First-principles data

layered lithium cobalt oxide (R-3m, rhombohedral), +3% uniaxial strain along [0001] by r²SCANh -> computed min. direct gap 3.441 eV
hexagonal MoSSe (P-6m2, hexagonal), -0.5% uniaxial strain along [0001] by PBE0@PBE -> computed min. direct gap 2.176 eV
WS2 (tungsten disulfide), nanosheet by HSE06 -> computed min. direct gap 2.297 eV
monoclinic SnWO5 (Pm, monoclinic), at 4 GPa by GLLB-SC -> computed min. direct gap 2.389 eV
MgZn4S5 (R3m), -3% biaxial strain in the (0001) plane by PBEsol -> computed min. direct gap 2.183 eV
cubic Cs2SiF6 (cesium hexafluorosilicate) (Fm-3m, cubic), +1% uniaxial strain along [111] by HSE06 -> computed min. direct gap 9.403 eV
orthorhombic Ge2N2O (Cmc2_1, orthorhombic), -1.6% biaxial strain in the (001) plane by HSE06@PBE -> computed min. direct gap 4.645 eV
monoclinic Ga4Se3S (Pm, monoclinic) by GW (G0W0 from PBE) -> computed min. direct gap 1.874 eV
rhombohedral V3InO6 (R3, rhombohedral), spins alternating (10-10) planes by LDA+U (remark: doubtful: the run may have ended in a false, metastable or unconverged electronic or spin state) -> computed min. direct gap 1.637 eV
monoclinic HfPtS4 (P2/m, monoclinic) by HSE06 -> computed min. direct gap 1.770 eV
trigonal YInN2 (P-3m1, trigonal) by HSE06 -> computed min. direct gap 2.018 eV
monoclinic Ge3SiO8 (C2, monoclinic), -1% biaxial strain in the (001) plane by HSE06@PBE -> computed min. direct gap 5.778 eV
monoclinic tungsten trioxide (P2_1/c, monoclinic), +2% uniaxial strain along [010], other dimensions held by PBEsol -> computed min. direct gap 1.393 eV [lab value: unstrained WO3 (P21/c): smallest direct gap 3.5 eV (direct optical gap, photoelectrochemical)]
monoclinic LaYSc2O6 (Pm, monoclinic) by HSE06 -> computed min. direct gap 4.913 eV
In2Ga3Al3N8 (Pm) by LDA -> computed min. direct gap 1.022 eV
monoclinic InGaAl2O6 (Cm, monoclinic), +3% biaxial strain in the (100) plane by HSE06@PBE -> computed min. direct gap 4.021 eV
cubic Li6MgCl8 (Fm-3m, cubic), -2.25% biaxial strain in the (110) plane by PBE+D3 -> computed min. direct gap 6.344 eV
orthorhombic CsCu2Cl3 (Cmcm, orthorhombic) by PBEsol0 -> computed min. direct gap 4.318 eV [lab value: CsCu2Cl3 (Cmcm): optical gap 4.33 eV (film, 90 K, optical absorption)]
rhombohedral MgInAlO4 (R3m, rhombohedral) by PBE -> computed min. direct gap 2.917 eV
BiSbSe2Te, nanosheet by PBEsol -> computed min. direct gap 1.184 eV
hexagonal In2SeS (P-6m2, hexagonal), at 1 GPa by PBE+D3(BJ) -> computed min. direct gap 0.419 eV
CdSe (P63mc) by HSE06@PBE -> computed min. direct gap 1.237 eV [lab value: CdSe (hexagonal, P63mc): band gap 1.7 eV]
cubic strontium titanate (Pm-3m, cubic), at 20 GPa by GW (G0W0 from PBE) -> computed min. direct gap 3.851 eV [lab value: SrTiO3 (cubic perovskite, Pm-3m) at ambient pressure: smallest direct gap 3.77 eV (single crystal, 300 K, spectroscopic ellipsometry)]
trigonal LiCaGaAs2 (P3m1, trigonal), -3.6% biaxial strain in the (0001) plane, other dimensions held by r²SCAN0 -> computed min. direct gap 1.607 eV
monoclinic OsSbS (P2_1/c, monoclinic), on the lattice of FeSbS by PBEsol -> computed min. direct gap 1.597 eV [lab value: unstrained OsSbS (P21/c): band gap 1.2 eV (powder, 300 K, handbook value)]
orthorhombic Pb6W2O10Br3Cl (Amm2, orthorhombic), -1% uniaxial strain along [001] by HSE06@PBE -> computed min. direct gap 3.933 eV
CaPbTi2O6 (P4/mmm) by WC -> computed min. direct gap 2.079 eV
hexagonal CaFCl (P6_3/mmc, hexagonal), -0.75% uniaxial strain along [1-100] by HSE06@PBE -> computed min. direct gap 7.173 eV
rhombohedral Al2AsP (R3m, rhombohedral), +1.5% biaxial strain in the (11-20) plane, other dimensions held by PBEsol -> computed min. direct gap 1.982 eV
hexagonal ZnTe (zinc telluride) (P6_422, hexagonal) by HSE06@PBE -> computed min. direct gap 0.984 eV [lab value: ZnTe (F-43m): band gap 2.26 eV (bulk)]
orthorhombic MgSiN2 (Pna21), +1.2% shear strain between [001] and [010] by WC -> computed min. direct gap 4.578 eV [lab value: MgSiN2 (Pna21): smallest direct gap 6.35 eV (film, optical transmittance)]
cubic barium stannate (Pm-3m, cubic) by PBE -> computed min. direct gap 1.012 eV [lab value: smallest direct gap 3.1 eV (cubic perovskite, single crystal, optical transmission)]